Simulation summary

When L10 MnNi (P4/mmm) is calculated with DFT-r2SCAN, the net spin moment is 0.0 μB/atom.

We ran rVV10 on Al4CeIrSi2 (P4/mmm) and found that its net spin moment is 0.1 μB/atom.

We ran r2SCAN+rVV10 on MnNiZn2 (I4/mmm) (at 3 GPa) and found that its net spin moment is 1.0 μB/atom.

When S2Se2TiV (P-3m1) is calculated with rMS-RPBEl, the net spin moment is 0.2 μB/atom.

When AuNi2Zn (P4/mmm) (at 2.5 GPa) is calculated with DFT-r2SCAN, the net spin moment is 0.2 μB/atom.

When Ca2CoO3 (Immm) is calculated with vdW-DF2, the net spin moment is 0.2 μB/atom.

When CoCu3Ni4 (Cmm2) is calculated with DFT-r2SCAN, the net spin moment is 0.5 μB/atom.

We ran DFT-r2SCAN on Co3Bi (I4/mmm) and found that its net spin moment is 1.2 μB/atom.

We ran HISS on FePt2Zn (Pmmm) (uud spin arrangement) and found that its net spin moment is 0.3 μB/atom.

We ran mBEEF on MnNb2Te4 (C2/m) (FM configuration) and found that its net spin moment is 0.6 μB/atom.

We ran LAK on Mn12Si5 (R32) and found that its net spin moment is 2.3 μB/atom.

We ran AM05 on Co3GaMg2 (R-3m) and found that its net spin moment is 0.6 μB/atom.

When MnCo3 (P-6m2) (on the lattice of WCo3) is calculated with HSE12s, the net spin moment is 2.6 μB/atom. As measured, unstrained Co0.75Mn0.25 (alloy, Fm-3m) has a saturation moment per atom of 0.5 μB (magnetisation).

We ran DFT-r2SCAN on Fe13Ge3 (Pm-3m) and found that its net spin moment is 1.9 μB/atom.

When FeO3Si (Pmma) is calculated with DFT-HSE06, the net spin moment is 0.8 μB/atom.

We ran HSE03 on TiTa2VS8 (P2/m) and found that its net spin moment is 0.1 μB/atom.